Calculated properties

compound & space group & system & theory & calculated electronic band gap [eV] & measured \\
\hline
monoclinic ordered CdS0.75Se0.25 & Cm & - & DFT-PBEsol & 0.87 & - \\
cubic TiCu3NaS4 & P-43m & - & DD-r²SCANH & 2.99 & - \\
orthorhombic V2ZrC & Cmcm & using the NbV2C cell parameters & DFT-HSE06 & 0.00 & - \\
rhombohedral WBa3O6 & R-3 & - & TPSSh & 4.12 & - \\
rhombohedral ordered AlP0.75As0.25 & R-3m & - & SCAN+rVV10 & 0.00 & - \\
orthorhombic ordered Cd0.5Mg0.5S0.25Se0.75 & Amm2 & - & DFT-r2SCAN & 2.08 & - \\
monoclinic ordered Mg0.75Zn0.25O & C2/m & - & DFT (LDA) & 3.29 & - \\
CaMoAsO6 & P312 & - & PBEsol+DMFT & 0.00 & - \\
tetragonal ordered Cs0.5Rb0.5NaSe & P4mm & - & DFT-HSE06 & 2.90 & - \\
cinnabar-type HgSe & P3_121 & - & HSEsol & 1.36 & HgSe (F-43m): band gap = 0.0 eV (zero-gap material) \\
rhombohedral ordered SnS0.4Se0.4Te0.2 & R3m & using the Pb5S2Se2Te cell parameters & DFT-HSE06 & 0.33 & - \\
BaLaCu2Bi2 & P-3m1 & - & DFT-r2SCAN & 0.00 & - \\
monoclinic BiInS3 & C2/m & - & HSE06+D3(BJ) & 2.05 & BiInS3 (Pnma): band gap = 1.3 eV (film, 500 nm, optical absorption) \\
trigonal Al3GaIn2Sb6 & P31m & - & DFT-HSE06 & 1.08 & - \\
HgIn4As4S & R3m & on the lattice of HgIn4P4S & DFT-HSE06 & 0.66 & - \\
chalcopyrite ZnGeAs2 & - & P = 2 GPa & DFT-PBEsol & 0.32 & ZnGeAs2 (chalcopyrite, I-42d) at ambient pressure: band gap = 1.15 eV (at Γ) \\
tetragonal ordered Zr2.5Ti0.5Sn & I4/mmm & [001]–[110] shear strain: +1.5% & DFT-HSE06 & 0.00 & - \\
rhombohedral Sn3Tl3Sr2BaH3 & R3 & - & DFT-HSE06 & 0.19 & - \\
trigonal ZnSe & P3m1 & - & DFT-HSE06 & 2.36 & ZnSe (phase not stated): band gap = 2.8 eV (77 K) \\
rhombohedral Cd2Pb3S5 & R-3m & - & rSCAN & 1.24 & - \\
orthorhombic ordered Mg0.4Cd0.6S0.8Se0.2 & Imm2 & (001) in-plane biaxial strain of +1.5% & DFT-HSE06 & 2.67 & - \\
hexagonal InY2 & P6_3/mmc & under uniaxial strain of +2.4% in the [1-100] direction & DFT-r2SCAN & 0.00 & - \\
RbKBr2F2 & Cmcm & - & DFT-r2SCAN & 2.43 & - \\
orthorhombic CoY & Cmcm & using the YGe cell parameters & r²SCAN+rVV10 & 0.00 & - \\
cubic RuTaAs & F-43m & - & DFT-HSE06 & 1.34 & - \\
orthorhombic ordered Mg0.4Zn0.2Cd0.4O & Imm2 & - & r²SCAN+rVV10 & 1.09 & - \\
SnS2 & P42/nmc & - & DD-RSH-CAM & 2.42 & SnS2 (berndtite, P-3m1): band gap = 2.1 eV \\
rhombohedral NiCdC2O6 & R-3 & (0001) in-plane biaxial strain of +2% & sX-LDA & 5.19 & - \\
tetragonal Zn2RuZr & P4/mmm & - & vdW-DF-cx & 0.00 & - \\
orthorhombic MoZn3N4 & Pmn2_1 & (001) in-plane biaxial strain of -2% & DFT-HSE06 & 3.24 & - \\
monoclinic LiO8 & Cm & - & DFT (LDA) & 0.00 & - \\
hexagonal SrLiSb & P6_3/mmc & - & DD-RSH-CAM & 1.32 & - \\